Calculated properties

* manganese distannide (MnSn2) (space group P4/mmm): DFT-r2SCAN (remark: not the ground state; doubtful) lowest optical-branch frequency at the BZ center (negative for an imaginary mode) 26.98 cm⁻¹
* Al2Au2SSe3 (space group P1): DFT-PBEsol directionally averaged hole effective mass (harmonic mean) 0.396 m0, Hill-averaged shear modulus GH 28.99 GPa, Hill-averaged Young's modulus 76.32 GPa, frequency of the highest optical mode at Γ in the computed cell 408.7 cm⁻¹, enthalpy of mixing ΔH_mix from the C2/c end members AuAlS2 and AuAlSe2 6.992 meV/atom, Poisson's ratio (Voigt–Reuss–Hill average) 0.316
* AlLiO4Zn2 (space group I-42m): DFT-PBEsol (remark: without LO-TO splitting) highest-frequency Γ mode without LO–TO splitting 699 cm⁻¹
* Al3N2P (space group P3m1), shear strain of +3% between the [0001] and [11-20] directions: DFT (LDA) D(E) averaged from about 0.4 eV below to about 0.4 eV above EF 0.056 states/eV per atom
* IrNb (space group Cmmm): PBEsol+SOC D(E) averaged from about 0.2 eV below to about 0.2 eV above EF 0.786 states/eV per atom
* Zr3Nb5Pd2 (space group Amm2): WC (remark: doubtful: it includes the strain energy of another functional's geometry) ΔEf -0.1 eV/atom
* AgBPbO4 (space group I-4), on the lattice of AgBGeO4: r²SCAN+rVV10 D(E) averaged from about 0.2 eV below to about 0.2 eV above EF 0.219 states/eV per atom
* CaI4Sr (space group P2/m), under biaxial strain of +1% in the (100) plane: r²SCAN+D3(BJ) (remark: without LO-TO splitting) highest-frequency Γ mode without LO–TO splitting 189 cm⁻¹
* TiCu3 (space group Fm-3m): DFT (LDA) D(E) averaged from about 0.2 eV below to about 0.2 eV above EF 0.765 states/eV per atom, average band velocity magnitude at EF 3.290 10⁵ m/s
* P2Se (space group P21/m), under biaxial strain of -0.75% in the (001) plane: r²SCAN+D3(BJ) atomic volume 21 Å³/atom
* O8SnZn6 (space group Fm-3m): MS1 atomic volume 11 Å³/atom
* AsCl2IZn3 (space group Pm), lattice parameters set to Zn3PCl2I values: DFT-PBEsol (remark: doubtful) total (electronic + ionic) dielectric constant 9
* NOP (space group Cc): DFT-HSE06 calculated minimum direct band gap 7.218 eV
* NaLa2TaS3O3 (space group Pc): r²SCAN+D3(BJ)-ATM (remark: doubtful: it includes the strain energy of another functional's geometry) ΔEf -2.6 eV/atom
* WC-type niobium nitride (space group P-6m2): AM05 D(E) averaged from about 0.2 eV below to about 0.2 eV above EF 0.124 states/eV per atom, unscreened plasma energy averaged over polarisation directions 1.710 eV, basal-plane Drude plasma energy ħω_p 1.810 eV, ⟨ρλ⟩ (orientational average) 55.45 10⁻¹⁶ Ω m², ρλ figure of merit for basal-plane transport 49.80 10⁻¹⁶ Ω m², ρλ figure of merit for c-axis transport 71.71 10⁻¹⁶ Ω m²; vs measured: NbN (Fm-3m): plasma energy = 9.15 eV (film, Drude-Lorentz fit to a published dielectric function), plasma energy = 10.6 eV (film, ellipsometry)
* Ag10InSn (space group C2/m), under biaxial strain of +3% in the (001) plane: DFT-HSE06 calculated VBM–CBM gap 0.0 eV
* Nb2P4TiW (space group Pmm2): DFT-PBEsol (remark: doubtful) electron-phonon coupling strength λ 0.092, electronic mean free path ℓ at room temperature 18.14 nm
* CdCsLiS2 (space group P3m1): DFT-r2SCAN cell length a 4.250 Å, lattice parameter c 8.403 Å, ρ 3.998 g/cm³, nearest-neighbor distance averaged over all atoms 2.715 Å
* NaSSeY (space group Cmm2), lattice parameters set to YAgSSe values: MACE-MPA-0 (machine-learned potential) (remark: without LO-TO splitting) highest-frequency Γ mode without LO–TO splitting 387 cm⁻¹
* KGaSSe (space group C2/m): r²SCAN+rVV10 (remark: without LO-TO splitting) highest-frequency Γ mode without LO–TO splitting 341 cm⁻¹
* B2BaHfO6 (space group R-3), under uniaxial strain of +2% in the [11-20] direction, other dimensions fixed: DFT-HSE06 lowest optical-branch frequency at the BZ center (negative for an imaginary mode) 71.79 cm⁻¹
* CoZnSn2O6 (space group R3): DFT-HSE06 cell length a 5.292 Å, lattice parameter c 14.10 Å, ρ 6.668 g/cm³, nearest-neighbor distance averaged over all atoms 2.034 Å
* nickel trialuminide (NiAl3) (space group P-1): PET-OMat-S (machine-learned potential) atomic volume 14 Å³/atom
* Hg2Mg3S4Se (space group R3m): mBEEF directionally averaged hole effective mass (harmonic mean) 0.337 m0
* W (space group Im-3m): DFT-HSE06 atomic volume 16 Å³/atom; vs measured: volume = 15.85 Å³/atom (diffraction)
* C2FeN2S2 (space group C2/m): DFT-HSE06 (remark: not the ground state) magnetization M 0.6 μB/atom
* NbW (space group Fd-3m): HSEsol D(E) averaged from about 0.2 eV below to about 0.2 eV above EF 0.633 states/eV per atom, average band velocity magnitude at EF 7.660 10⁵ m/s
* F3FrK2 (space group P-3m1), +1.2% [0001] uniaxial strain: DFT-HSE06 calculated VBM–CBM gap 7.1 eV
* CuIr2Rh2RuW2 (space group C222): DFT-PBEsol ΔEf -0.2 eV/atom
* Pb3S4Se2Sn3 (space group P3m1): DFT (LDA) elastic stiffness coefficient c44 54.38 GPa, Poisson's ratio (Voigt–Reuss–Hill average) 0.257, polycrystalline longitudinal elastic wave velocity vl 3.908 km s⁻¹, transverse wave speed cT in a polycrystalline solid 2.234 km s⁻¹, ΘD (elastic) 254.1 K
* CoCrTa2 (space group Fm-3m), lattice parameters set to Ta2CrRu values: DFT-PBEsol magnetization M 0.3 μB/atom
* F6GeMn (space group P-1): PET-OMat-S (machine-learned potential) Hill-averaged shear modulus GH 23.18 GPa, Hill-averaged Young's modulus 51.36 GPa, frequency of the highest optical mode at Γ in the computed cell 601.6 cm⁻¹, Poisson's ratio (Voigt–Reuss–Hill average) 0.108, polycrystalline longitudinal elastic wave velocity vl 3.828 km s⁻¹, transverse wave speed cT in a polycrystalline solid 2.538 km s⁻¹